Measurements on unstrained SnO (tP4, P4/nmm) find a static permittivity of 9.72. We ran PBE+D3(BJ) on stannous oxide (SnO) (space group Pmn2$_{1}$) ((010) plane strained biaxially by +1%) and found that its static dielectric constant is 15.

When WMoSe$_{2}$Te$_{2}$ (space group P2$_{1}$/m) (under uniaxial strain of +1.5% in the [100] direction) is calculated with PBE+D3(BJ), the computed band gap is 0.0 eV.

We ran SevenNet-l3i5 (machine-learned potential) on Cs$_{2}$LiGaBr$_{6}$ (space group P4/mmm) and found that its bulk modulus is 14 GPa.

We ran PBE on RuCo2NiSi8 (space group Cmmm) (at 5 GPa) and found that its density of states within about 0.4 eV of the Fermi level is 0.317 states/eV per atom.

We ran PBE0 on Pb$_{6}$Se$_{5}$Te (space group P$\bar{6}$m2) and found that its computed band gap is 1.7 eV.

We ran MEAM (force field) on titanium mononitride (TiN) (under +3% shear between [001] and [110]) (remark: without LO-TO splitting) and found that its highest zone-center phonon is 546 cm-1.

When marcasite-type osmium diphosphide (under uniaxial strain of -0.8% in the [010] direction) is calculated with r2SCAN (remark: doubtful), the mean electronic relative permittivity is 16.20 and the long-wavelength refractive index (mean over directions) is 4.025.

In the lab, ZrSSe (P-3m1) shows a band gap of 1.46 eV (single crystal, n-type, approximate). We ran r2SCAN on ZrSSe (space group P2$_{1}$/m) and found that its computed band gap is 0.6 eV.

We ran SCAN on CrNb$_{3}$S$_{6}$ (space group P6$_{3}$22) (nonmagnetic calculation) and found that its density of states within about 0.4 eV of the Fermi level is 0.423 states/eV per atom.

When orthorhombic dicalcium silicide (space group Pnma) (under uniaxial strain of -2% in the [010] direction) is calculated with r2SCAN, the energy relative to the unstrained cell is 2.154 meV/atom and the uniaxial stress, positive in tension is -1.222 GPa.

When Pb$_{3}$ZrTi$_{2}$O$_{9}$ (space group Pmm2) is calculated with r2SCAN+rVV10, the volume is 13 Å³/atom.

Measurements on SnS (Pnma) find a shear modulus of 23.1 GPa (at room temperature, from the speeds of sound, on a sintered polycrystal). Measurements on unstrained SnS (Pnma) find a Young's modulus of 39.6 GPa (ultrasonic pulse echo) and a Poisson's ratio of 0.251 (polycrystal, 97% dense, ultrasonic longitudinal and transverse speeds). When tin(II) sulfide (SnS) (space group Fm$\bar{3}$m) (lattice fixed to that of SnSe) is calculated with r2SCAN, the shear modulus (Hill average) is 26.82 GPa, the Young's modulus (Hill average) is 64.87 GPa, the elastic constant C11 is 87.96 GPa, the elastic constant C12 is 11.84 GPa, the elastic constant C44 is 21.15 GPa and the Poisson's ratio (Hill average) is 0.209.